compound	symmetry	case	theory	result	measured
demicheleite-(I) (BiSI)	-	-	r2SCAN+D3(BJ)	theoretical width of the largest electronic gap close to EF 2.109 eV; theoretical energy separation between the highest filled and lowest empty states 2.109 eV	band gap 1.63 eV (band-edge photoluminescence peak at room temperature)
chalcopyrite AgAlS2	I-42d	-	SCAN	theoretical width of the largest electronic gap close to EF 2.345 eV; theoretical energy separation between the highest filled and lowest empty states 2.345 eV	band gap 3.13 eV (chalcopyrite)
alpha-cristobalite SiO2	P41212	Ge substituting for Si, 1 in 8	DFT (LDA)	theoretical width of the largest electronic gap close to EF 5.289 eV; theoretical energy separation between the highest filled and lowest empty states 5.289 eV	SiO2 (P3221): optical gap 8.5 eV (the onset of absorption, not the exciton's peak, at 80 K, by optical absorption, on a single crystal)
CoNaCl₃	Cmcm, #63	lead at the sodium position, substitution level 1/6	DFT (LDA)	theoretical width of the largest electronic gap close to EF 0.457 eV; theoretical energy separation between the highest filled and lowest empty states 0.000 eV	-
rhombohedral perovskite CsGeI₃	-	neutral cesium vacancy defect, simulation box of 45 atoms	DFT (r2SCAN)	theoretical width of the largest electronic gap close to EF 1.262 eV; theoretical energy separation between the highest filled and lowest empty states 0.000 eV	undoped CsGeI3 (R3m): band gap 1.6 eV
LiAlO2	P41212	neutral Al-on-Li antisite, 32-atom cell	HSE06@PBE	theoretical width of the largest electronic gap close to EF 4.241 eV; theoretical energy separation between the highest filled and lowest empty states 2.306 eV	-
Ga₃In₂P₃As₂	Cm, #8	neutral phosphorus vacancy defect (next to 1 Ga and 3 In), simulation box of 30 atoms	revPBE	theoretical width of the largest electronic gap close to EF 0.855 eV; theoretical energy separation between the highest filled and lowest empty states 0.000 eV	-
NaLiNb2O6	R3	neutral Li vacancy, 40-atom cell	HSEsol	theoretical width of the largest electronic gap close to EF 4.124 eV; theoretical energy separation between the highest filled and lowest empty states 0.000 eV; net spin magnetic moment per cell 1 μ_B; largest on-site spin moment 0.131 μ_B	-